First-principles data

DFT (PBEsol) gives monoclinic CoNi3 in C2/m, #12 a DOS within ~0.4 eV of EF of 1.296 states/eV per atom, a spin polarisation in the vicinity of the Fermi level of -63.85 % and a maximum atom-resolved spin moment of 1.695 μ_B. Experiment gives CoNi3 (alloy, Fm-3m) an ordered moment of 1.9 μB (for Co, neutron diffuse scattering).
DFT (r2SCAN) gives tetragonal ScZr2MgN in P4/mmm, #123 (biaxially strained by +1.6% in the (001) plane) a length of lattice vector a of 4.594 Å, a c of 4.438 Å, a calculated density of 4.711 g/cc, an average nearest-neighbor distance of 2.445 Å, a distance from magnesium to the closest atom in its first coordination shell of 3.194 Å and a longest Mg bond length in the first coordination shell of 3.248 Å.
rVV10+SOC gives rhombohedral MoV2S6 in R-3, #148 (fixed MoSn2S6 cell) a DOS within ~0.2 eV of EF of 0.701 states/eV per atom, a maximum atom-resolved spin moment of 1.745 μ_B and a maximum absolute site-resolved orbital moment m_orb of 0.061 μ_B.
r²SCAN+SOC gives BaGa2Sn3 in P6/mmm a calculated bandgap energy of 0.00 eV.
hybrid DFT (HSE06) gives Ag2PbBr4 in C2/m (remark: doubtful: the cell is unstable against strain in DFT) a bulk modulus B of 10 GPa.
DFT (r2SCAN) predicts that In2Al2PSb3 in R3m (-1% biaxial strain in the (0001) plane) has a length of lattice vector a of 4.332 Å, a c of 43.38 Å, a calculated density of 4.805 g/cc, an average nearest-neighbor distance of 2.612 Å, a distance from aluminum to the closest atom in its first coordination shell of 2.379 Å and a longest Al bond length in the first coordination shell of 2.663 Å.
DFT (LDA) gives CsGaH4 in F-43m a volume per atom of 17.6 A^3/atom.
DFT (PBEsol) predicts that MgNi5 in Cmmm (remark: without LO-TO splitting) has an ω_max(Γ) of 362 1/cm.